{"formula": "ordered In0.375Ga0.625Se", "sg": "Cm", "xc": "PBE0@PBE", "calculated smallest direct gap [eV]": 1.764}
{"formula": "1T-PtSe2", "sg": "P-3m1", "case": "freestanding sheet, 1-layer-thick film", "xc": "LDA (VWN)", "calculated smallest direct gap [eV]": 1.490}
{"formula": "zinc-blende GaP", "sg": "F-43m", "xc": "HSE06@PBE", "calculated smallest direct gap [eV]": 2.403, "experiment": "smallest direct gap 2.77 eV (E0 transition)"}
{"formula": "rock-salt NaF", "sg": "Fm-3m", "case": "(0 0 1) slab, 11.6 Å slab", "xc": "revPBE+D3(BJ)", "calculated smallest direct gap [eV]": 5.702, "experiment": "bulk NaF (NaCl structure, Fm-3m): band gap 11.6 eV"}
{"formula": "sapphire (Al2O3)", "case": "(10-11) slab, 4.0 Å slab", "xc": "HSE06@PBE", "calculated smallest direct gap [eV]": 5.338, "experiment": "bulk Al2O3 (R-3c): band gap 9.0 eV"}
{"formula": "wurtzite InAs", "sg": "P63mc", "case": "(10-10) surface, 7.4 Å film", "xc": "HSE06+D3(BJ)", "calculated smallest direct gap [eV]": 1.459, "experiment": "InAs (wurtzite, P63mc): band gap 0.48 eV (nanostructure, 10 K, polarized photocurrent spectroscopy)"}
{"formula": "Te5Se", "sg": "C2", "case": "(1 0 0) slab, 17.6 Å slab", "xc": "PBEsol", "calculated smallest direct gap [eV]": 0.560}
{"formula": "Sb2Te3", "sg": "Pnma", "case": "freestanding sheet, 1-layer-thick film", "xc": "PBE+D3(BJ)", "calculated smallest direct gap [eV]": 0.836}
{"formula": "ordered Ta0.5Nb0.5As", "sg": "Imm2", "case": "(0 1 0) slab, 3.4 Å slab", "xc": "HSE06", "calculated smallest direct gap [eV]": 0.310}
{"formula": "ordered Mg0.2Cd0.8S0.2Se0.8", "sg": "Imm2", "xc": "PBE+D4", "calculated smallest direct gap [eV]": 0.939}
{"formula": "AlN", "case": "(110) film, about 11 Å thick", "xc": "HSE06@PBE", "calculated smallest direct gap [eV]": 4.049}
{"formula": "4H-GaSe", "case": "freestanding sheet, layer count 3", "xc": "HSE06@PBE", "calculated smallest direct gap [eV]": 1.972, "experiment": "GaSe (P63mc): band gap 2.3 eV (film, 3 layers, 77 K, scanning tunnelling spectroscopy)"}
{"formula": "ScInN2", "case": "(110) film, about 9 Å thick ({100} on the underlying cubic axes)", "xc": "PBE", "remark": "doubtful: the gap is so narrow that the bands may be crossed or inverted", "calculated smallest direct gap [eV]": 0.643}
{"formula": "InF3", "sg": "R-3c", "case": "(11-20) slab, 8.1 Å slab", "xc": "LDA", "calculated smallest direct gap [eV]": 2.781, "experiment": "bulk InF3 (R-3c): band gap 8.2 eV"}
{"formula": "CdSbS2Cl", "sg": "Pnma", "case": "(0 0 1) slab, 19.2 Å slab", "xc": "PBE", "calculated smallest direct gap [eV]": 0.921}
{"formula": "SnPtSSe3", "sg": "C2/m", "case": "freestanding sheet, layer count 2", "xc": "HSE06@PBE", "calculated smallest direct gap [eV]": 1.512}
{"formula": "NaBiTe2", "sg": "R3m", "case": "(11-20) slab, 10.5 Å slab", "xc": "r2SCAN", "calculated smallest direct gap [eV]": 1.261}
{"formula": "ordered In0.5Ga0.5S", "sg": "P-3m1", "xc": "HSE06@PBE", "calculated smallest direct gap [eV]": 1.791}
{"formula": "BAs", "case": "(110) film, about 14 Å thick", "xc": "HSE06+D3(BJ)", "calculated smallest direct gap [eV]": 2.327}
{"formula": "AlB2N3", "sg": "Imm2", "case": "(1 0 0) slab, 5.5 Å slab", "xc": "LAK", "calculated smallest direct gap [eV]": 3.410}
{"formula": "GaAl2PAs2", "sg": "Imm2", "xc": "HSE06@PBE", "calculated smallest direct gap [eV]": 2.310}
{"formula": "Ga2AlP3", "sg": "I-4m2", "case": "(1 0 0) slab, 3.9 Å slab", "xc": "PBEsol", "calculated smallest direct gap [eV]": 2.021}
{"formula": "InGaAlAs3", "sg": "P3m1", "case": "(11-20) slab, 4.1 Å slab", "xc": "revTPSS", "calculated smallest direct gap [eV]": 1.907}
{"formula": "MgTiO3", "case": "(0001)-oriented film, ~9 Å thick, outermost Mg replaced by Ge", "xc": "r²SCAN+rVV10", "calculated smallest direct gap [eV]": 2.946}